First-principles data

Compound & Space group & System & Functional & Remark & Result & measured \\
\hline
Ba$_2$CoAgN$_2$ & Pmmm & - & PBEsol & - & density of states within about 0.4 eV of the Fermi energy 0.504 states/eV per atom; largest local magnetic moment (spin contribution) 0.907 μB & - \\
Pt6FeCo5 & Immm & - & r2SCAN & - & density of states within about 0.4 eV of the Fermi energy 0.823 states/eV per atom; degree of spin polarisation around E$_F$ -67.45 %; largest local magnetic moment (spin contribution) 3.295 μB & - \\
Y$_5$HfZn$_6$ & Immm & - & HSE06 & - & density of states within about 0.4 eV of the Fermi energy 0.609 states/eV per atom & - \\
Cu$_3$AsS$_4$ & Fmm2 & - & LDA & - & density of states within about 0.4 eV of the Fermi energy 0.223 states/eV per atom & - \\
Ta$_5$Nb$_3$Mn$_4$In$_4$ & I4mm & at 5 GPa & PBEsol & - & density of states within about 0.4 eV of the Fermi energy 0.705 states/eV per atom & - \\
Sn$_2$Sb$_2$O$_7$ & C2/m & - & optB88-vdW & - & density of states within about 0.4 eV of the Fermi energy 0.181 states/eV per atom & - \\
MoAu$_5$ & P2/m & (001) in-plane biaxial strain of +0.8% & r2SCAN & - & density of states within about 0.4 eV of the Fermi energy 0.482 states/eV per atom; largest local magnetic moment (spin contribution) 2.262 μB & - \\
TiOF & P41212 & - & PBEsol & - & density of states within about 0.4 eV of the Fermi energy 0.607 states/eV per atom; degree of spin polarisation around E$_F$ 61.45 %; largest local magnetic moment (spin contribution) 0.681 μB & - \\
Fe3O4 & Cmcm & at 15 GPa & vdW-DF & not the ground state & density of states within about 0.4 eV of the Fermi energy 1.042 states/eV per atom; degree of spin polarisation around E$_F$ -37.28 %; largest local magnetic moment (spin contribution) 3.722 μB & Fe3O4 (Fd-3m) at ambient pressure: ordered moment = 3.6 μB (single crystal, for Fe, 298 K, B (octahedral) site, possibly 1.2% Ti, room temperature uncertain) \\
FePt$_4$Pd & P4/mmm & moments aligned in the same direction & r2SCAN-L & - & density of states within about 0.4 eV of the Fermi energy 1.152 states/eV per atom; degree of spin polarisation around E$_F$ -4.44 %; largest local magnetic moment (spin contribution) 3.046 μB & - \\
Pt$_3$CuZn$_4$ & Cmcm & - & BEEF-vdW & - & density of states within about 0.4 eV of the Fermi energy 0.260 states/eV per atom & - \\
ReO3-type iron(III) fluoride & Pm-3m & moments alternating up-down-up-down & LDA (VWN) & - & density of states within about 0.4 eV of the Fermi energy 0.332 states/eV per atom; largest local magnetic moment (spin contribution) 3.901 μB; energy referenced to the calculation started from parallel spins -91.22 meV per Fe atom & FeF3 (Fd-3m): ordered moment = 3.32 μB (for Fe, by neutron scattering) \\